First-principles data

Compound  Space group  Case  Method  Remark  Result  measured
KPrSe₂  R3̄m, No. 166  -  r2SCAN+rVV10  -  V/N 31.0 Å³/atom  -
HfNTi₂  Cmmm, No. 65  -  DFT-r2SCAN  -  theoretical density 8.07 g/cc; energy above the convex hull of competing phases -24 meV/atom; E_coh 6.25 eV atom⁻¹; Fermi-level density of states 0.39 per eV per atom  -
CdGe₂MgP₄  I4̄, No. 82  -  r2SCAN+rVV10  -  formation energy per atom -0.27 eV atom⁻¹  -
Ca₂HgS₄Zn  I4̄2m, No. 121  -  DFT-r2SCAN  -  net spin moment 0.00 μB/atom  -
In₅Sb₃SnTe(010)  C222₁, No. 20  -  r2SCAN+rVV10  -  surface energy γ 0.56 J/m^2  -
Sc2RuGeSi  C2/m  -  r2SCAN+rVV10  -  formation energy per atom -0.95 eV atom⁻¹  -
Nd4Mg3Co2  P2/m  -  DFT-r2SCAN  -  average vacancy-set energy 1.29 eV  -
rock-salt MgSe  -  -  r2SCAN+rVV10  -  formation energy per atom -1.47 eV atom⁻¹  formation enthalpy -272 kJ/mol (NaCl type (B1), 298 K)
GaAl7P8  F-43m  (110) surface  band alignment in G0W0 (on r2SCAN's bands)  -  G0W0 ionization potential 6.65 eV; EA (G0W0) 4.06 eV; G₀W₀ band-edge margin for HER at pH 7 -0.03 eV; G0W0 driving force for oxygen evolution at pH 7 1.39 eV; lower of the G0W0 driving forces for HER and OER on the most stable facet at pH 7 -0.03 eV  -
C₂TaZr₂  C2/c, No. 15  -  DFT-r2SCAN  -  net spin moment 0.00 μB/atom  -
BeHgS₂(103)  I4̄2d, No. 122  -  DFT-r2SCAN  -  surface energy γ 0.54 J/m^2  -
Mg2Ag3  I4/mmm  -  DFT-r2SCAN  -  net spin moment 0.00 μB/atom  -
SrSnGeO5  C2/c  -  DFT-r2SCAN  -  theoretical density 5.49 g/cc; energy above the convex hull of competing phases -21 meV/atom; E_coh 5.15 eV atom⁻¹  -
ZrTiN  Pmmn  -  revTPSS  -  V/N 14.3 Å³/atom  -
β-PbO  Pbcm  K on Pb's site  the study of a defect (r2SCAN+rVV10, along one configuration coordinate)  -  defect emission linewidth (FWHM) at room temperature 0.55 eV; Huang-Rhys factor of the defect 22.1  -
MgNb4O10  P1  (111) surface  DFT-r2SCAN  may be polar  surface energy γ 1.20 J/m^2  -
In₂SSe  R3m, No. 160  -  the study of doping limits (r2SCAN+rVV10, against HSE06's band edges)  -  p-type pinning level E_pin − E_VBM -0.12 eV; n-type doping limit below the CBM -0.66 eV; higher of the two doping limits, each measured into the gap from its band edge -0.12 eV  -
Cu₂Li(111)  Fd3̄m, No. 227  -  DFT-r2SCAN  -  surface energy γ 1.20 J/m^2  -
Cu₂MoO₄  P1̄, No. 2  -  DFT-HSE06  -  theoretical bandgap energy 1.78 eV  -
Cu₄LaSc  P6/mmm, No. 191  -  r2SCAN+rVV10  -  bulk elastic modulus 89 GPa  -
O₂₄Sc₇V₉  P1, No. 1  -  r2SCAN+U+rVV10  -  bulk elastic modulus 200 GPa  -
FNTi(001)  Pmmn, No. 59  -  r2SCAN+rVV10  -  electron affinity (semilocal DFT) 5.65 eV; ionisation energy I at the semilocal level 6.61 eV  -
Rb2K3AuAs2  P63/mmc  -  DFT-r2SCAN  -  formation energy per atom -0.55 eV atom⁻¹  -
α-BW(001)  -  -  the study of adsorption in HSE06+D4 (starting from r2SCAN's structures)  -  energy of adsorption of CO from the D4-corrected HSE06 hybrid functional -2.088 eV  -
AsBr₂Er₂  P3̄m1, No. 164  -  r2SCAN+D4  -  formation energy per atom -1.95 eV atom⁻¹  -
AgGa₅S₈  F4̄3m, No. 216  -  DFT-r2SCAN  -  theoretical density 4.39 g/cc; energy above the convex hull of competing phases 123 meV/atom; E_coh 3.55 eV atom⁻¹  -
Ga₂IrNi₅(010)  Pbam, No. 55  -  DFT-r2SCAN  -  electron work function 4.25 eV  -
BaCo2P2  I4/mmm  -  DFT-r2SCAN  the magnetic order is undecided  net spin moment 0.21 μB/atom  -
cubic Hf₃N₄  I4̄3d, No. 220  -  DFT-HSE06  -  theoretical smallest direct band-gap energy E_g,dir 1.95 eV; theoretical fundamental gap including spin–orbit effects 1.83 eV  band gap 2.05 eV (soft X-ray absorption and emission spectroscopy), band gap 1.8 eV (cubic (c-Hf3N4))
Ca₃O₇Zr₂(100)  Cmcm, No. 63  -  r2SCAN+rVV10  about 1.8 eV more on a face of like energy; the crystal distorts in a learned potential  electron affinity (semilocal DFT) 0.85 eV; ionisation energy I at the semilocal level 4.90 eV  -
Pd₇Se₄(100)  P2₁2₁2, No. 18  slab: large  RPBE  -  E_ads(S) from RPBE -0.80 eV  -
AlHfPt  P6̄2m, No. 189  -  DFT-r2SCAN  -  shear modulus of elasticity 47 GPa; elastic modulus (E) 128 GPa  -